First-principles data

Task: estimate the PBEsol result for Ga5P2As2Sb (space group I-4m2, tetragonal).
Answer: mean atomic volume 22.7 Å3/atom

Task: estimate the PET-OMAD-S (machine-learned potential) result for B2NP (space group I-42d) (-1% uniaxial strain along [100]).
Answer: mean atomic volume 8.5 Å3/atom

Task: estimate the HSE06 result for HfTi2SiO8 (space group Cmm2, orthorhombic) (under an applied pressure of 4.5 GPa).
Answer: mean atomic volume 10.0 Å3/atom

When Te (P3221) is measured, the volume is 33.77 Å³/atom (diffraction).
Q: What does r2SCAN+D3(BJ) give for Te (space group Fmmm)?
A: The mean atomic volume is 30.9 Å3/atom.